First-principles data

At the r²SCAN level, B3PAsSb [No. 156] (external pressure of 8 GPa) shows a lowest zone-centre optic mode frequency (negative when imaginary) of 106.9 1/cm, a direction-averaged lattice contribution to the thermal conductivity at 300 K of 252.3 W/(m·K), a basal-plane (⊥ c) lattice thermal conductivity at T = 300 K of 309.0 W/(m·K), a lattice thermal conductivity parallel to c (300 K) of 138.9 W/(m·K) and a directionally averaged lattice thermal conductivity at 300 K without isotope scattering of 299.3 W/(m·K). At the mBEEF level, the Ni-Au-Cu compound Ni2AuCu [No. 12] shows a spin polarization near E_F of -59.93 % and a maximum local spin moment of 0.667 μ_B. According to r²SCAN, In2AlAsSb2 [No. 119] (under biaxial strain of +1.5% in the (001) plane) (remark: without LO-TO splitting) has a highest Γ-point phonon frequency of 313 1/cm. At the PET-OMAD-S (machine-learned potential) level, the Zr-Al compound ZrAl2 [No. 191] shows a V/N of 18 Å3/atom. At the GGA-PBEsol level, sodium cadmium selenide (Na2CdSe2) [No. 156] shows an elastic stiffness coefficient c13 of 17.53 GPa, an elastic stiffness coefficient c33 of 34.19 GPa, an elastic stiffness coefficient c44 of 14.79 GPa, an isotropic Poisson ratio (VRH) of 0.291, a polycrystalline longitudinal sound velocity of 3.367 km s⁻¹ and a polycrystalline shear wave velocity of 1.828 km s⁻¹. At the TASK level, silver copper fluoride (AgCuF6) [No. 148] shows a theoretical energy gap of 0.8 eV. At the DSH level, Ca3SeC3 [No. 65] (+1% strain applied along the [010] axis) shows a theoretical energy gap of 1.5 eV. According to r²SCAN, Sn4Si3C [No. 156] (under biaxial strain of +0.75% in the (0001) plane) has a lattice strain perpendicular to the (0001) planes of -0.264 %. According to r²SCAN, the Ru-Pt-Al compound RuPt2Al4 [No. 166] (-1% strain applied along the [0001] axis) has a lowest zone-centre optic mode frequency (negative when imaginary) of 95.67 1/cm. According to GGA-PBEsol, scandium hafnium nitride (ScHfN) [No. 187] has a lowest zone-centre optic mode frequency (negative when imaginary) of 44.98 1/cm. According to r²SCAN, InGa5P3As3 [P3m1] has a density ρ of 4.833 g cm⁻³, a mean NN distance of 2.414 Å, a cell parameter a of 3.977 Å, a cell parameter along the c axis of 19.59 Å and a mean bond length between the As site and its 4 nearest neighbours of 2.469 Å. According to GGA-PBEsol, ScZnAsO [No. 129] (remark: without LO-TO splitting) has a highest Γ-point phonon frequency of 517 1/cm. According to GFN1-xTB (tight binding), In2Ga2N3As [No. 25] (under biaxial strain of +3.6% in the (010) plane) has a V/N of 18 Å3/atom. At the PET-OMat-S (machine-learned potential) level, LaCoP [I41md] (remark: without LO-TO splitting) shows a highest Γ-point phonon frequency of 317 1/cm. According to HSE, titanium vanadium germanide (TiVGe) [No. 189] has a DOS near E_F (about ±0.2 eV) of 0.385 states/eV per atom, a spin polarization near E_F of -20.18 % and a maximum local spin moment of 1.911 μ_B. According to r²SCAN, hcp Rh [P63/mmc] has a V/N of 14 Å3/atom. In the lab, Rh (Fm-3m) shows a volume of 13.75 Å³/atom (diffraction). At the r²SCAN level, the Zr-Ag-Zn compound Zr3AgZn2 [No. 123] (under biaxial strain of -0.8% in the (001) plane) shows a DOS near E_F (about ±0.2 eV) of 0.576 states/eV per atom, an energy relative to the unstrained structure of 0.515 meV/atom and a mean in-plane stress (negative in compression) of -0.566 GPa. At the HSE level, α-VIr [No. 65] (-1% strain applied along the [100] axis) shows a DOS near E_F (about ±0.2 eV) of 0.143 states/eV per atom, an energy relative to the unstrained structure of 2.003 meV/atom and a uniaxial tensile stress (negative in compression) of -4.703 GPa. According to optB88-vdW, the Y-Ru compound YRu [No. 194] has an E_form of -0.3 eV atom⁻¹. According to GFN1-xTB (tight binding), ordered AlP0.25As0.5Sb0.25 [No. 121] (remark: without LO-TO splitting) has a highest Γ-point phonon frequency of 416 1/cm. According to GGA-PBEsol, ordered Ta0.5Nb0.5Co2Al3 [No. 139] has a DOS near E_F (about ±0.4 eV) of 0.523 states/eV per atom, a G_H of 104.3 GPa, a Young's modulus (Voigt–Reuss–Hill average) of 262.0 GPa, an elastic stiffness coefficient c11 of 302.8 GPa, an elastic stiffness coefficient c12 of 117.7 GPa and an elastic stiffness coefficient c13 of 130.9 GPa. At the MS-B86bl level, CsLaSeTe [No. 160] shows a m_e* of 0.64 mₑ. According to HSE, beryllium zinc selenide (Be3ZnSe4) [No. 215] (external pressure of 2.5 GPa) has a theoretical energy gap of 3.5 eV. According to PET-OMat-S (machine-learned potential), ordered ErP0.25Sb0.75 [No. 65] has a bulk modulus B of 66 GPa.